Within r²SCAN+D3, orthorhombic Ba4B11O20F (Cmc21, orthorhombic) is found to have a cell parameter a of 18.787 Å, a b lattice parameter of 10.673 Å and a unit cell dimension c of 8.606 Å. In the lab, it shows a = 18.811, b = 10.715, c = 8.603 Å (296 K, diffraction, on the paper's own axes).